DFT results

[r²SCAN+U] RaMn2O(AsO4)2 [C2] (remark: the magnetic order is undecided): magnetic moment per atom = 0.57 Bohr magnetons per atom
[GGA-PBEsol] RhV8 [R-3]: lowest principal resistivity ρ_min at 300 K (phonon scattering only) = 19.99 μΩ·cm, electrical resistivity anisotropy ratio (max/min) = 1.10, phonon-limited electrical resistivity at 77 K from the Ziman formula = 2.04 μΩ·cm, phonon-limited (1/ρ)(dρ/dT) at T = 300 K = 0.392 % per K, electron mean free time in the Drude model at 300 K = 8.5 fs, unscreened plasma energy ħω_p calculated with the PBEsol functional = 5.29 eV
[r²SCAN] B2 CoHf: mean atomic volume = 15.9 Å³ per atom [experiment: volume = 15.84 Å³/atom (diffraction)]
[GGA-PBEsol] Sn2TmZn [P4/nmm], compare: mixture (remark: 4f levels left out): PBEsol equilibrium volume = 21.80 Å³ per atom, PBEsol formation enthalpy ΔHf at 0 K = -0.464 eV atom⁻¹
[r²SCAN] Hf6CoSb2 [P-62m]: shear modulus μ = 79 GPa, elastic modulus (E) = 197 GPa
[r²SCAN+rVV10] Al2C3N6 [R-3c]: formation energy = -0.57 eV atom⁻¹
[strained cells' levels (r²SCAN, without spin-orbit coupling)] Ba2OSb2Zn2 [P6_3/mmc], temperature: 600, bands: hse06, carriers: holes, doping: 19: deformation potential E_def of the valence band = 2.3 eV
[r²SCAN] GeNdSc [I4/mmm]: shear modulus μ = 48 GPa, elastic modulus (E) = 118 GPa
[Boltzmann equation in the hybrid HSE06] Sr2NiMoO6 [I4/m], temperature: 300: mean relative phonon linewidth at 300 K (BTE, HSE06) = 3.92 %, relative weight of the Wigner coherence term in κ_lat at 300 K (BTE with the HSE06 hybrid functional) = 18.70 %
[an optimally tuned hybrid with spin-orbit coupling] AuO2Sc [P6_3/mmc]: calculated Eg = 3.18 eV
[HSE06] Cs3Mo2N5 [I4_1]: calculated Eg = 2.48 eV
[isotropic Eliashberg theory in PBEsol] AuLaTl2 [I4/mmm]: isotropic Eliashberg Tc = 2.4 K
[r²SCAN] Ag2GeMnSe4 [I-4]: min ω_opt(Γ) = 19 cm-1
[r²SCANh] AuN5O14 [P2_1/c]: calculated Eg = 3.35 eV
[ensemble Monte Carlo (on r²SCAN's valleys corrected by HSE06)] AsKMg [P4/nmm]: transient electron drift velocity averaged over the initial 50 nm at 100 kV/cm and 600 K = 1.46 10⁷ cm/s, drift velocity of electrons at 600 K in an electric field of 100 kV/cm = 0.72 10⁷ cm/s
[r²SCAN+U] MnO5V2 [Cmcm]: mean atomic volume = 11.4 Å³ per atom
[r²SCAN] TiSn2 [Fddd]: superconducting gap variation over the Fermi surface (r2SCAN) = 94 %, coherence length ξ of the defect-free superconductor calculated with the r2SCAN functional = 103 nm, clean-limit London penetration depth (r2SCAN) = 76 nm, λep⟨(ħω)²⟩ with the r²SCAN functional = 189 meV², logarithmically averaged phonon energy ħω_log = 10.2 meV
[r²SCAN] Ca2Al3 [Fdd2]: density = 2.19 g/cm^3, decomposition energy (negative if stable) = 55 meV per atom, E_coh = 3.28 eV atom⁻¹, DOS at EF = 0.46 per eV per atom
[r²SCAN] Rh2SiZr [Cmcm]: shear modulus μ = 75 GPa, elastic modulus (E) = 201 GPa
[r²SCAN+rVV10] LaMoO4 [C2/c]: largest site-resolved magnetic moment = 0.44 μB, magnetisation μ0M = 0.00 T, energy of the lowest non-ferromagnetic order relative to the ferromagnetic state = -2 meV per magnetic atom
[an optimally tuned hybrid with spin-orbit coupling] Cu3S3Sb [P2_12_12_1]: calculated Eg = 2.07 eV [experiment: Cu3S3Sb (I-43m): band gap = 1.0 eV (approximate)]
[r²SCAN] Hf3NZn [Cmcm]: formation energy = -1.00 eV atom⁻¹
[r²SCAN] Ag3BaMg2 [Cmcm]: formation energy = -0.21 eV atom⁻¹
[HSE06] Mg2ZnTe3 [Cmc21]: calculated Eg = 2.95 eV